AsSe [P6₃/mmc], under an applied pressure of 4.5 GPa by rev-vdW-DF2 -> volume 24.6 Å³ per atom [expt.: AsSe (P21/c) at ambient pressure: volume 26.68 Å³/atom (diffraction)]